DFT results

[PET-OMat-S (machine-learned potential)] Ba₂CrF₆ (barium chromium fluoride) (Cmce, No. 64): mean atomic volume = 16.6 Å3/atom
[r2SCAN+SOC] AgRhCaSrN (Pmmm, No. 47): mean atomic volume = 20.7 Å3/atom
[hybrid DFT (HSE06)] Cu3NiTe2Se2 (Cmm2): mean atomic volume = 24.0 Å3/atom
[DFT (r2SCAN)] intermetallic Pd₃Al (Pm3̄m, No. 221): mean atomic volume = 14.5 Å3/atom
[SevenNet-l3i5 (machine-learned potential)] intermetallic Ni₁₂AlAgCu₂ (P1̄, No. 2): mean atomic volume = 11.5 Å3/atom
[r2SCAN+D3(BJ)] BeZn2Se2Te (P3m1): mean atomic volume = 22.3 Å3/atom
[SevenNet-l3i5 (machine-learned potential)] ordered Ge₀.₃₇₅Sn₀.₆₂₅ (Fmm2, No. 42): mean atomic volume = 30.8 Å3/atom
[DFT (r2SCAN)] Ti4Pd2Si3Ge (Amm2): mean atomic volume = 15.0 Å3/atom
[EAM (force field)] intermetallic PdNi₂ (P3̄m1, No. 164): mean atomic volume = 12.5 Å3/atom
[DFT-PBEsol] Pb8S2TeSe5 (I4/mmm): mean atomic volume = 28.5 Å3/atom
[MACE-MPA-0 (machine-learned potential)] intermetallic La₂Cu₂Ga (Immm, No. 71) (remark: doubtful: it relaxed to a cell whose proportions differ from the given one's by over 8%): mean atomic volume = 22.3 Å3/atom
[r2SCAN+rVV10] MgPbBr₄ (magnesium lead bromide) (P2/m, No. 10): mean atomic volume = 30.8 Å3/atom
[SevenNet-0 (machine-learned potential)] intermetallic Hf₄InSn (P4/mcc, No. 124): mean atomic volume = 22.7 Å3/atom
[r2SCAN+rVV10] ThPbI2Br4 (Cc): mean atomic volume = 38.8 Å3/atom
[r2SCAN+rVV10] ordered Sn₁.₅Ge₁.₅Cl₈ (P1, No. 1): mean atomic volume = 26.0 Å3/atom
[DFT (r2SCAN)] intermetallic Hf₂CoAu (P2₁/m, No. 11): mean atomic volume = 17.8 Å3/atom
[PET-MAD-S 1.6+D3(BJ) (machine-learned potential)] tungsten dinitride (P6₄22, No. 181): mean atomic volume = 20.6 Å3/atom [expt.: WN2 (R-3m): volume 13.18 Å³/atom (diffraction)]
[PET-MAD-S 1.6 (machine-learned potential)] CsKAs₃ (cesium potassium arsenide) (Fmmm, No. 69): mean atomic volume = 36.2 Å3/atom
[r2SCAN+rVV10] intermetallic RhPd₄Ni₄ (I4/mmm, No. 139): mean atomic volume = 12.9 Å3/atom
[DFT (r2SCAN)] IrNiSi (iridium nickel silicide) (P4/nmm, No. 129): mean atomic volume = 12.3 Å3/atom
[DFT (r2SCAN)] Na₂MoCl₆ (sodium molybdenum chloride) (P3̄1m, No. 162): mean atomic volume = 24.2 Å3/atom
[DFT-PBEsol] Sr₄SnO₆ (strontium tin oxide) (R3̄c, No. 167): mean atomic volume = 15.3 Å3/atom
[DFT (r2SCAN)] NbVB (I4/mmm): mean atomic volume = 12.0 Å3/atom
[DFT-PBEsol] Fe₂PdPtTe₈ (iron palladium platinum telluride) (C2/m, No. 12): mean atomic volume = 23.0 Å3/atom